Computed values

Crystal	Symmetry	Case	Theory	Remark	Result	observed
LaScIn	P4/nmm, tetragonal	(001) surface plane, slab thickness = 7.8 Å	PBEsol	doubtful	density of states within about 0.2 eV of the Fermi level 1.395 states/eV per atom	-
InGa3Al2P6	C2, monoclinic	(100) surface plane, slab thickness = 11.7 Å	MACE-MPA-0 (machine-learned potential)	-	surface energy 0.73 J/m²	-
EuCrO4	I41/amd	(100) surface, 10.9 Å film	HSE06	-	magnetic moment 1.17 μB per atom	-
MgSc2MoO6	R3, rhombohedral	neutral O_i center, 40 atoms/cell	r2SCAN	-	net spin moment of the cell 6 μB; largest spin moment on one atom 1.155 μB	-
IrRh4In5	P4/mmm, tetragonal	-	r2SCAN	-	lattice constant a 3.132 Å; lattice constant c 16.82 Å; density 11.85 g/cm³; mean distance to the nearest neighbour 2.777 Å; shortest distance between two atoms 2.771 Å	-
In5Al2As4Sb3	Cm, monoclinic	Zn_Al center (next to 3 As and 1 Sb), 1 out of 6	MACE-MPA-0 (machine-learned potential)	-	substitution energy 0.10 eV	-
Sc3IrGa2Al3	P-62m	(10-10) surface, 23.0 Å film	PET-OMat-S (machine-learned potential)	-	surface energy 1.45 J/m²	-
wolframite-type NiMoO4	-	-	B1WC	not the ground state	theoretical widest gap near the Fermi level 2.395 eV; theoretical gap between filled and empty levels 2.395 eV; largest spin moment on one atom 1.653 μB	band gap 1.7 eV (polycrystal, 295 K, optical reflectance edge); NiMoO4 (C2/m): ordered moment 1.45 μB (for Ni, 1.5 K, neutron powder diffraction)